Computed values

barium yttrium indium telluride Ba2YInTe5 (Cmc21, no. 36); r2SCAN+rVV10; formation energy: -1.6 eV/atom
Cs2PbCrCl6 (C2/c); r2SCAN+U+rVV10; calculated least direct gap: 0.89 eV
Fe2VGa (Fm-3m); r2SCAN meta-GGA; density: 7.93 g/cm³; energy above competing phases: 16 meV/atom; cohesive energy: 4.37 eV/atom; states at Fermi level: 0.35 per eV per atom
RbRu4O8 (I4/m); r2SCAN+rVV10; formation energy: -1.3 eV/atom
strontium manganese nickel arsenide Sr2Mn2NiAs3 (P63/mmc, no. 194); r2SCAN meta-GGA; net magnetic moment: 0.0 μB/atom
Lu-Ag-In compound Lu2Ag2In (P4/mbm, no. 127); r2SCAN meta-GGA; formation energy: -0.4 eV/atom
ScGeTe (P4/nmm); r2SCAN meta-GGA; density: 6.09 g/cm³; energy above competing phases: 141 meV/atom; cohesive energy: 4.25 eV/atom; states at Fermi level: 0.47 per eV per atom
CsFe2O3(OH) (P21); DFT (PBE); density: 3.47 g/cm³; energy above competing phases: 6 meV/atom; cohesive energy: 4.52 eV/atom
cesium niobium iodide CsNbI3 (P63/mmc, no. 194); r2SCAN+rVV10; largest atomic moment: 1.64 μB; magnetisation: 0.00 T; lead of parallel spins over the best other order: -174 meV per magnetic atom
rubidium cobalt fluoride RbCo2F7 (P2/c, no. 13); r2SCAN+U; density: 4.05 g/cm³; energy above competing phases: 12 meV/atom
lanthanum copper aluminum oxide La2CuAlO6 (R-3, no. 148); HSE06 hybrid DFT; volume: 11 Å³/atom
ScZrAl4 (P63mc); r2SCAN meta-GGA; bulk modulus: 108 GPa
Mn-Nb-Sn compound Mn2NbSn (P42/mmc, no. 131); r2SCAN meta-GGA; volume: 17 Å³/atom
LaPt2GeSi (P4/nmm); r2SCAN meta-GGA; formation energy: -1.1 eV/atom
Ra2NiPoO6 (Fm-3m); r2SCAN+U; density: 9.18 g/cm³
cesium manganese fluoride Cs2MnF4 (I4/mmm, no. 139); r2SCAN+U; volume: 20 Å³/atom
barium titanium sulfide BaTiS3 (P63/mmc, no. 194); r2SCAN+rVV10; volume: 23 Å³/atom
kyawthuite (BiSbO4) (C2/c, no. 15); r2SCAN+rVV10; density: 8.48 g/cm³; energy above competing phases: -81 meV/atom; cohesive energy: 4.38 eV/atom
lithium manganese telluride LiMnTe2 (Pnnm, no. 58); r2SCAN meta-GGA; density: 5.44 g/cm³; cohesive energy: 3.06 eV/atom; states at Fermi level: 0.183 per eV per atom
rhodium vanadium oxide RhVO4 (Pnc2, no. 30); r2SCAN meta-GGA; volume: 10 Å³/atom
lithium cobalt oxide Li20Co11O32 (C2, no. 5); r2SCAN+U (remark: the magnetic order is undecided); net magnetic moment: 0.1 μB/atom
titanium molybdenum antimonide Ti5MoSb2 (P-4m2, no. 115); r2SCAN meta-GGA; largest atomic moment: 0.57 μB; magnetisation: 0.32 T; size of the spin polarisation at Fermi level: 47 %; lead of parallel spins over the best other order: 11 meV per magnetic atom
calcium zinc germanide Ca3Zn5Ge (Imm2, no. 44); r2SCAN meta-GGA; density: 4.67 g/cm³; cohesive energy: 2.33 eV/atom; states at Fermi level: 0.481 per eV per atom
Li2Ba6Cd2S9 (P3m1); DFT (PBEsol); volume: 28 Å³/atom
TlHg3O2F3 (Pc, no. 7); r2SCAN+rVV10; net magnetic moment: 0.0 μB/atom
thorium nickel arsenide Th7Ni3As14 (Imm2, no. 44); r2SCAN meta-GGA; density: 8.97 g/cm³; energy above competing phases: 46 meV/atom; cohesive energy: 5.09 eV/atom; states at Fermi level: 0.35 per eV per atom
FeOCl (Pmn21, no. 31); r2SCAN+rVV10; volume: 18 Å³/atom; vs experiment: FeOCl (Pmmn): volume 16.47 Å³/atom (diffraction)
Na2ThSnSe4 (P2/m); r2SCAN+rVV10; formation energy: -1.4 eV/atom
ordered MnSe0.4S0.6 (C2, no. 5); r2SCAN+rVV10; formation energy: -1.0 eV/atom
Ti6SnBSb (P-6, no. 174), no spin; r2SCAN meta-GGA; density: 5.95 g/cm³; cohesive energy: 4.99 eV/atom; states at Fermi level: 0.504 per eV per atom
nickel manganese fluoride Ni2Mn3F10 (C2/m, no. 12); r2SCAN+U; formation energy: -2.7 eV/atom
lithium copper fluoride LiCu2F6 (C2, no. 5); r2SCAN meta-GGA; density: 4.55 g/cm³; cohesive energy: 3.70 eV/atom